{"formula": "SnGeO4", "sg": "Cmmm", "case": "at 5 GPa", "xc": "SevenNet-l3i5 (machine-learned potential)", "remark": "without LO-TO splitting", "highest phonon wavenumber at q = 0 (without LO–TO splitting) [1/cm]": 781}
{"formula": "HfZrTi₂Se₈", "sg": "P422", "xc": "MACE-MPA-0 (machine-learned potential)", "remark": "without LO-TO splitting", "highest phonon wavenumber at q = 0 (without LO–TO splitting) [1/cm]": 230}
{"formula": "Ba₄Y₂ScAlSe₁₀", "sg": "Cm", "xc": "PET-OMat-S (machine-learned potential)", "remark": "without LO-TO splitting", "highest phonon wavenumber at q = 0 (without LO–TO splitting) [1/cm]": 387}
{"formula": "KNaBi₂O₆", "sg": "R3", "xc": "SevenNet-0 (machine-learned potential)", "remark": "without LO-TO splitting", "highest phonon wavenumber at q = 0 (without LO–TO splitting) [1/cm]": 537}
{"formula": "HgSiNSb", "sg": "P3m1", "xc": "PBE", "remark": "without LO-TO splitting", "highest phonon wavenumber at q = 0 (without LO–TO splitting) [1/cm]": 818}
{"formula": "ZrGeO₄", "sg": "P4/nbm", "xc": "SevenNet-0 (machine-learned potential)", "remark": "without LO-TO splitting", "highest phonon wavenumber at q = 0 (without LO–TO splitting) [1/cm]": 758, "measured": "ZrGeO4 (I41/a): highest zone-centre phonon 802 cm⁻¹ (powder, Raman spectroscopy)"}
{"formula": "InGaAl₂O₆", "sg": "R3", "xc": "PBE", "remark": "without LO-TO splitting", "highest phonon wavenumber at q = 0 (without LO–TO splitting) [1/cm]": 658}
{"formula": "YAl₃N₄", "sg": "Cmmm", "xc": "MACE-MPA-0 (machine-learned potential)", "remark": "without LO-TO splitting", "highest phonon wavenumber at q = 0 (without LO–TO splitting) [1/cm]": 753}
{"formula": "Fe₂CoPt₂Ni₃", "sg": "Pmm2", "xc": "PET-OMat-S (machine-learned potential)", "remark": "without LO-TO splitting", "highest phonon wavenumber at q = 0 (without LO–TO splitting) [1/cm]": 255}
{"formula": "TaNbN₂", "sg": "Imm2", "xc": "r2SCAN", "remark": "without LO-TO splitting", "highest phonon wavenumber at q = 0 (without LO–TO splitting) [1/cm]": 596}
{"formula": "Co₆IrNi", "sg": "P-6m2", "xc": "PET-OMat-S (machine-learned potential)", "remark": "without LO-TO splitting", "highest phonon wavenumber at q = 0 (without LO–TO splitting) [1/cm]": 264}
{"formula": "trigonal Se", "case": "+2.25% [1-100]/[0001] shear strain", "xc": "PBE+D3(BJ)", "remark": "without LO-TO splitting", "highest phonon wavenumber at q = 0 (without LO–TO splitting) [1/cm]": 204, "measured": "unstrained Se (trigonal, P3121): highest zone-centre phonon 29.5 meV (A1 mode, Raman)"}
{"formula": "NaBaTiBiO₆", "sg": "F-43m", "xc": "SevenNet-0 (machine-learned potential)", "remark": "without LO-TO splitting", "highest phonon wavenumber at q = 0 (without LO–TO splitting) [1/cm]": 682}
{"formula": "β-H₂NiO₂", "case": "+1.5% biaxial strain parallel to (0001)", "xc": "r2SCAN+rVV10", "remark": "without LO-TO splitting", "highest phonon wavenumber at q = 0 (without LO–TO splitting) [1/cm]": 3746, "measured": "unstrained H2NiO2 (P-3m1): highest zone-centre phonon 3634 cm⁻¹ (powder, FTIR spectroscopy)"}
{"formula": "Lu2TaNbO8", "sg": "P2", "xc": "MACE-MPA-0 (machine-learned potential)", "remark": "without LO-TO splitting", "highest phonon wavenumber at q = 0 (without LO–TO splitting) [1/cm]": 777}
{"formula": "Sr2GaTaO6", "sg": "Fm-3m", "case": "+1% biaxial strain in the (110) plane", "xc": "PET-OMat-S (machine-learned potential)", "remark": "without LO-TO splitting", "highest phonon wavenumber at q = 0 (without LO–TO splitting) [1/cm]": 818}
{"formula": "GeZnSSe", "sg": "Amm2", "xc": "LDA", "remark": "without LO-TO splitting", "highest phonon wavenumber at q = 0 (without LO–TO splitting) [1/cm]": 205}
{"formula": "CuO", "case": "free-standing 2D crystal", "xc": "SevenNet-0 (machine-learned potential)", "remark": "doubtful; without LO-TO splitting", "highest phonon wavenumber at q = 0 (without LO–TO splitting) [1/cm]": 479}
{"formula": "WN", "sg": "P6₃mc", "xc": "PBE", "remark": "without LO-TO splitting", "highest phonon wavenumber at q = 0 (without LO–TO splitting) [1/cm]": 699}
{"formula": "ZnPdAl₂", "sg": "Fm-3m", "xc": "revPBE", "remark": "without LO-TO splitting", "highest phonon wavenumber at q = 0 (without LO–TO splitting) [1/cm]": 223}
{"formula": "CuZn₄O₅", "sg": "I-4m2", "xc": "SevenNet-0 (machine-learned potential)", "remark": "without LO-TO splitting", "highest phonon wavenumber at q = 0 (without LO–TO splitting) [1/cm]": 505}
{"formula": "Sn2GeSe6", "sg": "P-31m", "case": "+2.4% biaxial strain in the (0001) plane", "xc": "r2SCAN+D3(BJ)", "remark": "without LO-TO splitting", "highest phonon wavenumber at q = 0 (without LO–TO splitting) [1/cm]": 257}
{"formula": "Cs2PbZnBr6", "sg": "P4/mmm", "xc": "PET-OMat-S (machine-learned potential)", "remark": "without LO-TO splitting", "highest phonon wavenumber at q = 0 (without LO–TO splitting) [1/cm]": 204}
{"formula": "ZnZr2", "sg": "I4/mmm", "xc": "PET-OMat-S (machine-learned potential)", "remark": "without LO-TO splitting", "highest phonon wavenumber at q = 0 (without LO–TO splitting) [1/cm]": 195}